| formula | symmetry | system | functional | remark | result | measured |
|---|---|---|---|---|---|---|
| Mg₃O₄Zn | P4/nmm | - | DFT-HSE06 | - | formation energy -2.50 eV per atom | - |
| 3R-MoS₂ | - | external pressure of 2 GPa | optPBE-vdW | - | average volume per atom 17.9 Å³ per atom | MoS2 (R3m) at ambient pressure: volume = 17.68 Å³/atom (diffraction) |
| CuNi | Pmma | in the PtCu lattice | mBEEF | - | electronic DOS in a window of about ±0.2 eV centered on the Fermi energy 0.727 states/eV per atom; Fermi velocity averaged over the Fermi surface 3.875 10⁵ m/s; spin polarization P close to the Fermi level -54.36 %; maximum atom-resolved spin moment 0.749 μ_B | - |
| Mn3MoRu2 | P4/mmm | - | LAK | doubtful | electronic DOS in a window of about ±0.2 eV centered on the Fermi energy 0.651 states/eV per atom; spin polarization P close to the Fermi level 59.13 %; maximum atom-resolved spin moment 3.497 μ_B | - |
| GaInS₃ | Cmc2₁ | - | optB88-vdW | - | average volume per atom 22.9 Å³ per atom | - |
| Mn₃Pt | Pm-3m | - | RPA@PBEsol | doubtful: it includes the strain energy of another functional's geometry | formation energy -0.08 eV per atom | - |
| NO₃Y₄ | Pm-3m | - | DFT-HSE06 | - | compression modulus 168 GPa | - |
| ScGaAl2N4 | Cmmm | at 16 GPa | PET-OMat-S (machine-learned potential) | - | isotropic average of the lattice thermal conductivity tensor at room temperature 22.48 W/(m K); isotopically pure lattice thermal conductivity κ_pure at room temperature, averaged over x, y and z 22.66 W/(m K) | - |
| CoGaSn | F-43m | - | SevenNet-l3i5 (machine-learned potential) | - | formation energy -0.14 eV per atom | - |
| cubic KO₃Ta | - | [111] axis strained uniaxially by -2% | DFT (LDA) | - | average volume per atom 12.3 Å³ per atom | unstrained KO3Ta (Pm-3m): volume = 12.69 Å³/atom (298 K, diffraction) |
| Al₃Ti₂Zn | P6₃/mmc | - | DFT-HSE06 | - | C33 255.3 GPa; C44 85.21 GPa; Poisson's ratio (Voigt–Reuss–Hill average) 0.189; polycrystalline longitudinal elastic wave velocity vl 7.539 km s⁻¹; polycrystalline shear wave velocity 4.669 km s⁻¹; Debye temperature from elastic wave velocities 614.8 K | - |
| Y6Co4NiPd | I4/mmm | +2.4% uniaxial strain along [100], other dimensions held | DFT-PBEsol | - | electronic DOS in a window of about ±0.4 eV centered on the Fermi energy 0.629 states/eV per atom; spin polarization P close to the Fermi level -5.54 %; maximum atom-resolved spin moment 0.790 μ_B; strain energy per atom 4.492 meV per atom; uniaxial normal stress (compression negative) 3.232 GPa | - |
| Cd₆S₃SeTe₂ | C2 | - | DFT-HSE06 | - | highest phonon frequency at q = 0 for the cell used in the calculation 264.7 cm^-1; enthalpy of mixing ΔH_mix from the I-4m2 end members Cd₃Se₂Te and Cd₃S₂Te 1.298 meV per atom | - |
| Sr2SiS4 | P21/m | - | DFT-HSE06 | - | computed direct band gap 4.162 eV | band gap = 4.35 eV (monoclinic P21/m, powder, diffuse reflectance) |
| GeSn | Pmma | external pressure of 6 GPa | DFT-PBEsol | - | average volume per atom 26.0 Å³ per atom | - |
| AgGaSc | Imm2 | - | PET-OMat-S (machine-learned potential) | - | formation energy -0.45 eV per atom | - |
| Cu₂Nb | P6/mmm | - | DFT-PBEsol | - | Debye temperature from elastic wave velocities 440.4 K | - |
| beta1-AlCu₃ | - | uniaxially strained by +1.5% along [111], zero transverse strain | DFT-PBEsol | - | electronic DOS in a window of about ±0.2 eV centered on the Fermi energy 0.268 states/eV per atom; Fermi velocity averaged over the Fermi surface 11.68 10⁵ m/s; strain energy per atom 2.455 meV per atom; uniaxial normal stress (compression negative) 4.332 GPa | - |
| Zr2Ir3Cd2 | R-3m | +2.4% uniaxial strain along [1-100] | r²SCAN+SOC | - | computed energy band gap 0.00 eV | - |
| N₂Sr | I4/mmm | - | HSE12 | - | electronic DOS in a window of about ±0.2 eV centered on the Fermi energy 0.347 states/eV per atom; Fermi velocity averaged over the Fermi surface 7.072 10⁵ m/s | - |
| CuNiP | F-43m | - | PET-OMat-S (machine-learned potential) | without LO-TO splitting | highest Γ-point phonon frequency 318 cm^-1 | - |
| CuNiSiSr | P6₃mc | - | DFT-PBEsol | - | compression modulus 79 GPa | - |
| PbTe | P6₃/mmc | - | rev-vdW-DF2 | without LO-TO splitting | highest Γ-point phonon frequency 103 cm^-1 | PbTe (rocksalt, Fm-3m): highest zone-centre phonon = 25.81 cm⁻¹ (single crystal, 100 K, inelastic neutron scattering) |
| I₆Sn₂V | C2/m | - | r²SCAN+rVV10 | - | average volume per atom 38.3 Å³ per atom | - |